First-principles data

Task: estimate the PET-OMAD-S (machine-learned potential) result for monoclinic Ti2SiGe (C2/m, No. 12).
Answer: V/N 15 Å^3/atom

Task: estimate the GFN1-xTB (tight binding) result for cubic In4P3N (P-43m, No. 215).
Answer: V/N 24 Å^3/atom

Q: What does PBE+U give for orthorhombic Bi2Co2Ga2O9 (Pbam, No. 55)?
A: The V/N is 13 Å^3/atom.

In experiments on unstrained CdO (Fm-3m), the volume is 12.94 Å³/atom (diffraction).
Task: estimate the r²SCAN result for wurtzite cadmium monoxide (P63mc, No. 186) (+2% equibiaxial strain in (0001)).
Answer: V/N 16 Å^3/atom

Task: estimate the GGA-PBEsol result for cubic Cd3HgS4 (P-43m, No. 215).
Answer: V/N 25 Å^3/atom

Measurements on PbI2 (R-3m) find a volume of 41.84 Å³/atom (diffraction).
Task: estimate the GGA-PBE result for tetragonal plumbous iodide (P42/mnm, No. 136).
Answer: V/N 48 Å^3/atom

Q: What does PET-OMat-S (machine-learned potential) give for trigonal InScMn2O6 (P-3m1, No. 164)?
A: The V/N is 12 Å^3/atom.

Q: What does GGA-PBE give for tetragonal NaPdGa6 (P4/mmm, No. 123)?
A: The V/N is 20 Å^3/atom.

Q: What does r2SCAN+D4 give for hexagonal Ga2NP (P-6m2, No. 187)?
A: The V/N is 18 Å^3/atom.

Q: What does MACE-MPA-0 (machine-learned potential) give for tetragonal HfNb4N5 (I4/mmm, No. 139) (under uniaxial strain of -0.75% in the [001] direction)?
A: The V/N is 11 Å^3/atom.

Q: What does GGA-PBEsol give for CdZn2S3 (P63mc)?
A: The V/N is 21 Å^3/atom.

Task: estimate the PET-OMAD-S (machine-learned potential) result for rhombohedral indium gallium zinc oxide (R3m, No. 160) (-0.75% equibiaxial strain in (0001)).
Answer: V/N 12 Å^3/atom

Task: estimate the EAM (force field) result for orthorhombic NiWMo2 (Cmm2, No. 35) (under uniaxial strain of +0.8% in the [100] direction) (remark: doubtful: it relaxed to a cell whose proportions differ from the given one's by over 8%).
Answer: V/N 15 Å^3/atom

As measured, ThSn3 (Pm-3m) has a volume of 26.31 Å³/atom (diffraction).
Task: estimate the r²SCAN result for AuCu3-type ThSn3.
Answer: V/N 27 Å^3/atom

Task: estimate the GGA-PBE result for monoclinic MoFeNi (P21/m, No. 11).
Answer: V/N 12 Å^3/atom

Task: estimate the GGA-PBEsol result for tetragonal Ti2CuZnSi4 (P-4m2, No. 115).
Answer: V/N 14 Å^3/atom

In experiments on unstrained LuH2 (Fm-3m), the volume is 10.62 Å³/atom (diffraction).
Task: estimate the r2SCAN+D3(BJ) result for fluorite-type LuH2 (Fm-3m) (+0.75% biaxial strain in the (110) plane).
Answer: V/N 10 Å^3/atom

Task: estimate the PET-MAD-S 1.6+D3(BJ) (machine-learned potential) result for Ge2SiN4 (Cc).
Answer: V/N 11 Å^3/atom

Q: What does GGA-PBE give for tetragonal BaCaNb2O6 (P4mm, No. 99)?
A: The V/N is 14 Å^3/atom.

Task: estimate the r²SCAN result for rhombohedral SnSb2O6 (R3, No. 146) (R3-type order, 50% pairs of dissimilar atoms).
Answer: V/N 15 Å^3/atom

Task: estimate the GGA-PBEsol result for trigonal HfZr2N3 (P-3m1, No. 164).
Answer: V/N 12 Å^3/atom

Task: estimate the GGA-PBEsol result for tetragonal TiNiCuAl (P4mm, No. 99).
Answer: V/N 13 Å^3/atom

Q: What does r2SCAN+rVV10 give for orthorhombic Sr3SnZr2O9 (Cmmm, No. 65) (under 12 GPa pressure)?
A: The V/N is 13 Å^3/atom.

Task: estimate the GFN1-xTB (tight binding) result for monoclinic In4GaAlN6 (Cm, No. 8) (under uniaxial strain of -2.4% in the [100] direction).
Answer: V/N 15 Å^3/atom